Simulation summary

According to MACE-MPA-0 (machine-learned potential), GaAl4As4Bi in R3m has a heat of formation of -0.34 eV/atom. According to PBE+D3(BJ), ordered W0.5Mo0.5S0.5Se1.5 in P3m1 (+3% biaxial strain in the (0001) plane) has a lattice parameter a of 3.344 Å, a c of 24.93 Å, a mass per unit volume of 7.552 g/cm³, a mean nearest-neighbor separation of 2.511 Å, a shortest Mo nearest-neighbour distance of 2.438 Å and a longest Mo–neighbour distance in the first coordination sphere of 2.550 Å. According to DFT-LDA, orthorhombic TiNiSi (-1% biaxial strain in the (001) plane) has a near-Fermi-level density of states (DOS, window half-width ≈ 0.4 eV) of 0.488 states/eV per atom, a strain energy per atom of 2.717 meV/atom and an average in-plane stress (tensile positive) of -3.690 GPa. According to PET-OMAD-S (machine-learned potential), Al3PAs2 in P3m1 (-1.2% biaxial strain in the (0001) plane) has a strain energy per atom of 3.173 meV/atom and an average in-plane stress (tensile positive) of -1.958 GPa. At the DFT (PBEsol) level, L12 TiZn3 in Pm-3m shows a bulk modulus of 115 GPa. At the GW (G0W0 from PBE) level, ordered Sc0.75Ga0.25N in Cmmm shows a theoretical Eg of 1.31 eV. At the DFT (PBE) level, ordered Hf0.5Zr0.5O2 in I41/a shows a lattice parameter a of 5.108 Å, a c of 10.52 Å, a mass per unit volume of 8.074 g/cm³, a mean nearest-neighbor separation of 2.074 Å, a shortest O nearest-neighbour distance of 2.073 Å and a longest O–neighbour distance in the first coordination sphere of 2.079 Å. At the GLLB-SC level, ordered MoSe1.5Te0.5 in P3m1 shows a theoretical Eg of 0.94 eV. Measurements on MoSe1.5Te0.5 (alloy, P63/mmc) find an optical gap of 1.42 eV (1 layer, photoluminescence peak). At the PBE+D3(BJ) level, Mg3ZnO4 in R-3m (+0.5% uniaxial strain along [11-20]) shows a volume of 9.5 Å³/atom. At the PW91 level, Pt3In7 in Im-3m (remark: doubtful) shows a near-Fermi-level density of states (DOS, window half-width ≈ 0.4 eV) of 0.280 states/eV per atom. According to GLLB-SC, cubic BaTiO3 in Pm-3m (-3% biaxial strain in the (111) plane) has a theoretical minimum direct energy gap of 3.583 eV. In experiments on unstrained BaTiO3 (Pm-3m), the band gap is 3.41 eV (thermal gap from high-temperature equilibrium conductivity (above 600 C), conductivity minimum vs PO2). At the r2SCAN+D3(BJ) level, ordered K1.5Na1.5Bi in P-6m2 shows a heat of formation of -0.48 eV/atom. At the DFT (PBEsol) level, ordered W0.5Mo0.5N in P-3m1 (-1% uniaxial strain along [0001]) shows an average transverse strain of 0.302 %. At the MACE-MPA-0 (machine-learned potential) level, ordered Ni2Ge0.25Si0.75 in Imm2 (at 4 GPa) shows a volume of 11.0 Å³/atom. According to DFT (PBE), Ag3BS3 in R-3c has a mass per unit volume of 4.883 g/cm³, a mean nearest-neighbor separation of 2.167 Å, a lattice parameter a of 10.54 Å, a c of 18.25 Å and an avg. 1NN shell distance (S site) of 1.826 Å. At the PBE+D3(BJ) level, MoNbS4 in P-6m2 (remark: without LO-TO splitting) shows a highest-frequency Γ mode without LO–TO splitting of 445 1/cm.